Computed values

Q: What does r²SCAN with spin–orbit coupling give for GaInZnO4 in R3m?
A: The a-axis electrical conductivity per relaxation time σ/τ of the undoped material at 900 K is 0.00020 ×10¹⁸ per Ω m s and the c-axis electrical conductivity per relaxation time σ/τ of the undoped material at 900 K is 0.00018 ×10¹⁸ per Ω m s.

Q: What does r²SCAN with spin–orbit coupling give for CoZrSc3 in C2/m?
A: The magnetocrystalline anisotropy constant is 0.012 MJ/m³ and the magnetocrystalline anisotropy (MCA) is 0.0081 meV per magnetic atom.

Q: What does r²SCAN+rVV10 give for cubic GaN (111)A with a hexagonal Pr (0001) overlayer (remark: this method failed a lab check: work of separation)?
A: The work of separation is 3.53 J m-2.

Task: estimate the r²SCAN+rVV10 result for Y4RhBr5 in C2/m.
Answer: net spin moment 0.00 Bohr magnetons per atom

Task: estimate the r²SCAN+rVV10 result for Ce3Au3Bi4 in I-43d (at 300 K).
Answer: lattice thermal conductivity (kL) 1.4 W m-1 K-1, lattice contribution to the thermal conductivity with 100 nm grains 0.89 W m-1 K-1 and lattice contribution to the thermal diffusivity 0.96 mm²/s

Q: What does r2SCAN give for paraelectric SbSI?
A: The c13 is 6.0 GPa and the c33 is 19.0 GPa.

Q: What does r²SCAN with HSE06 band edges give for Y5Ge3 on In2AsP(110) (remark: this method failed its lab check)?
A: The n-type SBH is -0.04 eV and the p-type SBH is 0.79 eV.

Task: estimate the r²SCAN with spin–orbit coupling result for SnCrF5 in Immm.
Answer: μ_orb of Cr (spins ∥ [0.44 0 1]) -0.028 Bohr magnetons

Q: What does r²SCAN+rVV10 with HSE06 band edges give for Ba on K's site in K3OI in Pm-3m (in the growth that favours it most) (remark: further charges may be stable)?
A: The ΔEf(q = +1) with the Fermi energy at the VBM is -0.68 eV and the ΔEf(q = 0) with the Fermi energy at the VBM is 1.62 eV.

Task: estimate the r2SCAN result for Ba2NbO4 in P21/c.
Answer: calculated lowest direct bandgap 0.89 eV

Q: What does r2SCAN give for Ga4AuCu in P4/mmm?
A: The Au-site Vzz is -7.64 ×10²¹ V/m², the gold electric field gradient (EFG) asymmetry parameter is 0.00, the unsigned quadrupole coupling constant (QCC) of Au is 101 MHz and the highest zero-field quadrupole resonance frequency of the Au nuclei is 50.5 MHz.

Q: What does G0W0 and the Wannier-Mott model, for the lowest exciton, which may be dark or indirect give for LuPrSe3 in Cmcm (based on the r²SCAN-rVV10 crystal structure) (remark: estimated for the indirect exciton, with the direct one at 1.83 eV, and with the binding by the Wannier–Mott model; 4f levels left out)?
A: The calculated optical band gap energy is 1.36 eV.
Experimentally, LuPrSe3 (Cmcm) has an optical gap of 1.56 eV (at an unstated temperature, by diffuse reflectance).